BeB2O4 (#82) by r2SCANh -> cell volume per atom 6.9 Å^3/atom
Li4BH10N3 (#199) by r2SCAN -> cell volume per atom 8.0 Å^3/atom; vs lab value: volume 8.44 Å³/atom (293 K, diffraction)